First-principles data

According to DFT-LDA, ordered Zr0.25Ti0.75Te2 (space group #166) has a calculated band gap of 0.00 eV.

According to r2SCAN meta-GGA, Co2 Ge2 Y1 (space group #139) (+3% (001) biaxial strain) has a density of states within about 0.2 eV of the Fermi level of 0.787 states/eV per atom, an energy relative to the unstrained cell of 19.37 meV/atom and a mean in-plane stress, positive in tension of 6.242 GPa.

According to SevenNet-l3i5 (machine-learned potential), Mg3 O8 Si2 Zn1 (space group #166) has a volume of 9.8 Å³/atom.

According to r2SCAN meta-GGA, Mg1 Na2 Si1 Te4 (space group #82) (remark: doubtful: it relaxed to a cell whose proportions differ from the given one's by over 8%) has a formation energy of -0.74 eV/atom.

At the SevenNet-l3i5 (machine-learned potential) level, Al2 Mo1 Pt3 (space group #123) (using the MoRu3Al2 cell parameters) shows a lowest optical phonon at the zone centre (negative if imaginary) of 55.11 cm⁻¹.

According to r2SCAN meta-GGA, Au2 Ba1 Ga1 Ge1 (space group #119) has a formation energy of -0.55 eV/atom.

At the HISS level, Mg2 Pd2 Sn1 (space group #71) shows a volume of 18.7 Å³/atom.

At the HSE06 hybrid DFT level, Al5 Ti3 (space group #47) shows a density of states within about 0.2 eV of the Fermi level of 0.427 states/eV per atom.

According to HSE06 hybrid DFT, Cu1 Hf1 Sn1 (space group #216) has a volume of 19.6 Å³/atom.

According to r2SCAN+D3(BJ), Al2 Be2 N3 P3 Si2 (space group #1) has an electron effective mass of 0.46 m_e.

In experiments on Ga0.5Al0.5Sb (alloy, F-43m), the Knoop hardness is 335 kgf/mm² (polycrystal). At the PET-OMAD-S (machine-learned potential) level, ordered Ga0.5Al0.5Sb (space group #160) shows a shear modulus (Hill average) of 27.73 GPa, a Young's modulus (Hill average) of 69.76 GPa, an energy relative to the P-4m2 structure of -0.54 meV/atom, a Poisson's ratio (Hill average) of 0.258, a Vickers hardness (empirical estimate) of 4.187 GPa and a longitudinal speed of sound in a polycrystal of 4.165 km/s.

In experiments on unstrained PbTe (Fm-3m), the volume is 33.60 Å³/atom (diffraction). At the N12 level, rock-salt lead(II) telluride (+1.5% uniaxial deformation along [110]) shows a volume of 34.3 Å³/atom.

At the DFT (PBEsol) level, Au1 Pd4 (space group #71) (+0.5% (010) biaxial strain) (remark: without LO-TO splitting) shows a highest zone-center phonon of 208 cm-1.

According to r2SCAN meta-GGA, Hf2 Mn1 (space group #139) has a lowest optical phonon at the zone centre (negative if imaginary) of 91.76 cm⁻¹.

At the DFT (PBEsol) level, Hf2 N6 Nb1 V3 (space group #187) (using the Hf2Ta3NbN6 cell parameters) shows a resistivity at 300 K of 53.0 μΩ cm.

At the MACE-MPA-0 (machine-learned potential) level, NaBaBiWO6 (space group F-43m) shows a volume of 15.7 Å³/atom.